NiAu2Zn (I-4m2) by r²SCAN (remark: without LO-TO splitting) => highest Γ-point phonon frequency 177 1/cm
Ti2WPd (Immm) by SevenNet-l3i5 (machine-learned potential) => cell volume per atom 15.7 Å³ per atom
Ag2MnPbTe4 (I-42m) by GGA-PBEsol => net magnetic moment μ 0.43 μB/atom
silver(I) perrhenate (AgReO4) (I-4) by GGA-PBEsol => density ρ 3.330 g cm⁻³, average nearest-neighbour interatomic distance 1.829 angstrom, a 6.233 angstrom, lattice parameter c 9.192 angstrom, mean distance between the silver site and the 4 closest atoms 2.225 angstrom; vs experiment: AgReO4 (I41/a): density 7.05 g/cm³ (298 K)
BeAg2SiS4 (I-42m) by BEEF-vdW => C33 108.7 GPa, C44 26.97 GPa, maximum zone-centre phonon frequency ω_max of the modelled cell 571.0 1/cm, VRH Poisson's ratio 0.324, speed of sound (longitudinal, polycrystalline) 4.926 km/s, transverse sound velocity vt of the polycrystalline aggregate 2.516 km/s
ordered Hg0.5Zn0.5Te (I-42d), at 1.5 gigapascals by GGA-PBEsol (remark: without LO-TO splitting) => highest Γ-point phonon frequency 194 1/cm
FrAu3S2 (C2/m) by GGA-PBEsol => static dielectric constant ε0 8.7
PdSn (P63/mmc), constrained to the AuSn lattice by r²SCAN => calculated band gap Eg 0.00 eV; vs experiment: unstrained PdSn (B31, Pnma): band gap 0 eV (a metal, no gap)
Hf2CAl (R3m) by r²SCAN => ΔHf -0.76 eV atom⁻¹
Ti3In2Al (P4/mmm) by HSE06 (remark: without LO-TO splitting) => highest Γ-point phonon frequency 317 1/cm
BaPdZn2 (R-3m), +1.2% isotropic strain within the (0001) plane by PET-OMAD-S (machine-learned potential) (remark: without LO-TO splitting) => highest Γ-point phonon frequency 172 1/cm
ordered AlAs0.75Sb0.25 (Amm2) by PET-MAD-S 1.6 (machine-learned potential) => Debye temperature from elastic wave velocities 347.2 K
Cu2AlBSe4 (I-4), -1.5% uniaxial strain along [001] by HSEsol => cell volume per atom 18.8 Å³ per atom
Sc2HfS4 (Cmmm) by GGA-PBEsol => bulk resistivity at room temperature 37.6 uOhm cm
RbIrTe2 (P-3m1) by PET-OMAD-S (machine-learned potential) => ΔHf -0.48 eV atom⁻¹
InAuNiSn (P3m1) by r²SCAN => average DOS within approximately ±0.2 eV of the Fermi level 0.482 states/eV per atom, mean Fermi velocity ⟨vF⟩ 7.926 10⁵ m/s, orientationally averaged unscreened plasma frequency 7.003 eV, in-plane Drude plasma frequency 7.798 eV, intraband plasma energy for polarisation parallel to the c axis 5.053 eV, direction-averaged ρλ 9.347 10⁻¹⁶ Ω m²
ordered Sr0.5Ca0.5AuGa (P-3m1) by r²SCAN (remark: without LO-TO splitting) => highest Γ-point phonon frequency 205 1/cm
TaZrSi (Fmmm) by GGA-PBEsol (remark: doubtful: it relaxed to a cell whose proportions differ from the given one's by over 8%) => K0 176 GPa
BaPdGeSi2 (I4mm) by r²SCAN => average DOS within approximately ±0.2 eV of the Fermi level 0.345 states/eV per atom, orientationally averaged unscreened plasma frequency 4.900 eV, in-plane Drude plasma frequency 5.461 eV, intraband plasma energy for polarisation parallel to the c axis 3.517 eV, direction-averaged ρλ 16.45 10⁻¹⁶ Ω m², ρλ figure of merit for basal-plane transport 13.83 10⁻¹⁶ Ω m²
cubic gallium(III) arsenide, +3.6% uniaxial deformation along [111] by SG4 (remark: without LO-TO splitting) => highest Γ-point phonon frequency 261 1/cm; vs experiment: unstrained GaAs (F-43m): highest zone-centre phonon 268.2 cm⁻¹ (far-infrared ellipsometry)
carbon dioxide (CO2) (Cc) by MACE-MPA-0+D3(BJ) (machine-learned potential) => cell volume per atom 8.2 Å³ per atom; vs experiment: CO2 (Pa-3): volume 14.82 Å³/atom (150 K, diffraction)
CuZnAs (P63mc) by HSE12s (remark: without LO-TO splitting) => highest Γ-point phonon frequency 230 1/cm
PRhF6 (R-3) by N12 => maximum local spin moment 1.800 Bohr magnetons
CdZn2SSe2 (Cm), +2% uniaxial deformation along [100] by r²SCAN => static dielectric constant ε0 9.7